{"formula": "Zn3Mg3S5Se", "sg": "P1, triclinic", "case": "+2.4% uniaxial strain parallel to [100]", "xc": "HSE06", "a-axis length [Å]": 7.020, "unit-cell parameter b [Å]": 6.864, "length of lattice vector c [Å]": 7.527, "density [g cm⁻³]": 3.200, "⟨d_NN⟩ [Å]": 2.391, "shortest Mg–neighbor distance in the first coordination shell [Å]": 2.433}
{"formula": "Cr2B3", "sg": "Cmcm", "case": "-1% uniaxial strain along [010]", "xc": "r2SCAN", "a-axis length [Å]": 2.921, "unit-cell parameter b [Å]": 17.93, "length of lattice vector c [Å]": 2.942, "density [g cm⁻³]": 5.881, "⟨d_NN⟩ [Å]": 1.901, "shortest B–neighbor distance in the first coordination shell [Å]": 1.696, "measured": "Cr2B3 (Cmcm): a = 3.026, b = 18.115, c = 2.954 Å (diffraction, on the paper's own axes); unstrained Cr2B3 (Cmcm): density = 5.6 g/cm³ (theoretical density)"}
{"formula": "Ni3Sn", "sg": "P63/mmc", "case": "+2% uniaxial strain along [0001]", "xc": "r2SCAN", "a-axis length [Å]": 5.222, "length of lattice vector c [Å]": 4.295, "density [g cm⁻³]": 9.652, "⟨d_NN⟩ [Å]": 2.533, "shortest Ni–neighbor distance in the first coordination shell [Å]": 2.506, "longest Ni–X distance (X = first-shell neighbor) [Å]": 2.716, "measured": "unstrained Ni3Sn (hP8, P63/mmc): a = 5.29 Å"}
{"formula": "NiCo3", "sg": "P-6m2, hexagonal", "xc": "PBEsol", "a-axis length [Å]": 2.451, "length of lattice vector c [Å]": 7.948, "density [g cm⁻³]": 9.456, "⟨d_NN⟩ [Å]": 2.434, "shortest Co–neighbor distance in the first coordination shell [Å]": 2.429, "longest Co–X distance (X = first-shell neighbor) [Å]": 2.451}
{"formula": "Cu2YbLiP2", "sg": "P-3m1, trigonal", "xc": "r2SCAN", "a-axis length [Å]": 3.954, "length of lattice vector c [Å]": 6.532, "density [g cm⁻³]": 6.929, "⟨d_NN⟩ [Å]": 2.451}
{"formula": "PtHf3S4Te4", "sg": "P2/m, monoclinic", "xc": "r2SCAN+rVV10", "a-axis length [Å]": 6.670, "unit-cell parameter b [Å]": 3.753, "length of lattice vector c [Å]": 12.78, "density [g cm⁻³]": 7.112, "⟨d_NN⟩ [Å]": 2.624, "interaxial angle β in the conventional cell [°]": 92.31}
{"formula": "Pt2Fe2V", "sg": "C2/m, monoclinic", "case": "+2% uniaxial strain parallel to [010]", "xc": "PBEsol", "remark": "doubtful", "a-axis length [Å]": 8.262, "unit-cell parameter b [Å]": 3.803, "length of lattice vector c [Å]": 5.888, "density [g cm⁻³]": 13.91, "⟨d_NN⟩ [Å]": 2.602, "shortest Fe–neighbor distance in the first coordination shell [Å]": 2.599}
{"formula": "VGe2", "sg": "P6222", "case": "+1% biaxial strain in the (0001) plane", "xc": "r2SCAN", "a-axis length [Å]": 4.825, "length of lattice vector c [Å]": 6.539, "density [g cm⁻³]": 7.414, "⟨d_NN⟩ [Å]": 2.585, "shortest Ge–neighbor distance in the first coordination shell [Å]": 2.584, "longest Ge–X distance (X = first-shell neighbor) [Å]": 2.791, "measured": "VGe2 (C40 (CrSi2 type), P6222): a = 4.806, c = 6.634 Å (metastable, synthesized at high pressure, X-ray powder diffraction)"}
{"formula": "AlIn5YN7", "sg": "R3m, rhombohedral", "case": "(0001) plane strained biaxially by +2%", "xc": "r2SCAN", "a-axis length [Å]": 3.339, "length of lattice vector c [Å]": 55.24, "density [g cm⁻³]": 7.361, "⟨d_NN⟩ [Å]": 2.319, "shortest N–neighbor distance in the first coordination shell [Å]": 2.210, "longest N–X distance (X = first-shell neighbor) [Å]": 2.375}
{"formula": "Li3In2", "sg": "R-3m", "xc": "r2SCAN", "a-axis length [Å]": 4.729, "length of lattice vector c [Å]": 14.58, "density [g cm⁻³]": 4.419, "⟨d_NN⟩ [Å]": 2.833, "shortest Li–neighbor distance in the first coordination shell [Å]": 2.775, "longest Li–X distance (X = first-shell neighbor) [Å]": 3.297, "measured": "a = 4.748, c = 14.74 Å (diffraction)"}
{"formula": "Co2Ru3", "sg": "I4/mmm, tetragonal", "case": "+2.4% uniaxial strain parallel to [001]", "xc": "PBEsol", "a-axis length [Å]": 2.596, "length of lattice vector c [Å]": 18.22, "density [g cm⁻³]": 11.39, "⟨d_NN⟩ [Å]": 2.528, "shortest Co–neighbor distance in the first coordination shell [Å]": 2.458, "longest Co–X distance (X = first-shell neighbor) [Å]": 2.596}
{"formula": "ordered CdS0.5Te0.5", "sg": "Pmc21, orthorhombic", "xc": "PBEsol", "a-axis length [Å]": 4.361, "unit-cell parameter b [Å]": 7.524, "length of lattice vector c [Å]": 7.120, "density [g cm⁻³]": 5.465, "⟨d_NN⟩ [Å]": 2.604}
{"formula": "CdSiN2", "sg": "I-42d, tetragonal", "case": "(001) plane strained biaxially by +2.4%", "xc": "HSE06", "a-axis length [Å]": 4.910, "length of lattice vector c [Å]": 7.905, "density [g cm⁻³]": 5.873, "⟨d_NN⟩ [Å]": 1.891, "shortest Cd–neighbor distance in the first coordination shell [Å]": 2.311, "longest Cd–X distance (X = first-shell neighbor) [Å]": 2.311}
{"formula": "IrKS2", "sg": "P-3m1, trigonal", "xc": "HSE06", "a-axis length [Å]": 3.672, "length of lattice vector c [Å]": 6.930, "density [g cm⁻³]": 6.063, "⟨d_NN⟩ [Å]": 2.590}
{"formula": "Ag7Cu", "sg": "P4/mmm", "xc": "r2SCAN", "a-axis length [Å]": 2.913, "length of lattice vector c [Å]": 15.62, "density [g cm⁻³]": 10.25, "⟨d_NN⟩ [Å]": 2.812, "smallest separation between any silver atom and another atom [Å]": 2.675}
{"formula": "Pd7Fe", "sg": "Fm-3m, cubic", "xc": "PBEsol", "a-axis length [Å]": 7.704, "density [g cm⁻³]": 11.63, "⟨d_NN⟩ [Å]": 2.724, "shortest Fe–neighbor distance in the first coordination shell [Å]": 2.724, "longest Fe–X distance (X = first-shell neighbor) [Å]": 2.724}